TiSb$_2$ (I4/mcm), (001)-plane biaxial strain: +1.5%, cell clamped out of plane by PBEsol (remark: doubtful) -> electronic DOS in a window of about ±0.2 eV centered on the Fermi energy 0.292 states/eV per atom
Ta2NbCN2 (P-6m2) by WC -> calculated band gap 0.00 eV
Cu$_3$Rh (Pm$\bar{3}$m) by PBE -> formation energy per atom 0.05 eV/atom
NbRuPtTi (P4mm) by PBE -> average Fermi velocity 3.513 10⁵ m/s
NaN3 (R-3m), at 10 GPa by PBE0@PBE -> calculated band gap 5.60 eV
Ti$_2$CuAl (I4/mmm) by PBEsol -> ρ$_{0λ}$ along c 10.93 10⁻¹⁶ Ω m²
Li$_6$BiSb (Pmmn), superlattice with a 2 + 2 repeat by PBEsol -> m$_h$* (harmonic average over directions) 0.255 mₑ, G$_{Hill}$ 25.03 GPa, isotropic Young's modulus in the Voigt–Reuss–Hill (VRH) scheme 59.63 GPa, ν (Hill average) 0.191, speed of sound (longitudinal, polycrystalline) 3.896 km/s, transverse elastic wave velocity in the polycrystal 2.407 km/s
VZr$_2$N$_3$ (P$\bar{3}$m1) by PBEsol (remark: doubtful) -> formation energy per atom -1.61 eV/atom
CdHgTe$_2$ (P3m1) by PBEsol -> elastic stiffness constant C$_{44}$ 11.08 GPa, ν (Hill average) 0.356, speed of sound (longitudinal, polycrystalline) 2.951 km/s, transverse elastic wave velocity in the polycrystal 1.396 km/s, elastic Debye temperature θ$_D$ 143.5 K
SnCN2 (R-3m) by PBEsol -> cell volume per atom 15.9 Å3/atom
wurtzite BAs (P63mc) by GFN1-xTB (tight binding) -> cell volume per atom 13.1 Å3/atom [experiment: BAs (F-43m): volume 13.63 Å³/atom (diffraction)]
Ga$_2$AlP$_3$ (P3m1) by PBEsol -> cell volume per atom 20.2 Å3/atom
SrMg2Sb2 (P-3m1), +2% biaxial strain in the (0001) plane by r2SCAN -> cell volume per atom 31.3 Å3/atom [experiment: unstrained SrMg2Sb2 (P-3m1): volume 29.96 Å³/atom (diffraction)]
Hf$_2$CN (P4/mmm) by PBEsol -> cell volume per atom 11.8 Å3/atom
zinc-blende ZnSe (F-43m), at 1 GPa by HSE06@PBE -> calculated band gap 2.47 eV [experiment: ZnSe (sphalerite, F-43m) at ambient pressure: band gap 2.58 eV (at Γ)]
Zr$_2$P$_2$S (P$\bar{3}$m1) by PBE -> electronic DOS in a window of about ±0.2 eV centered on the Fermi energy 0.297 states/eV per atom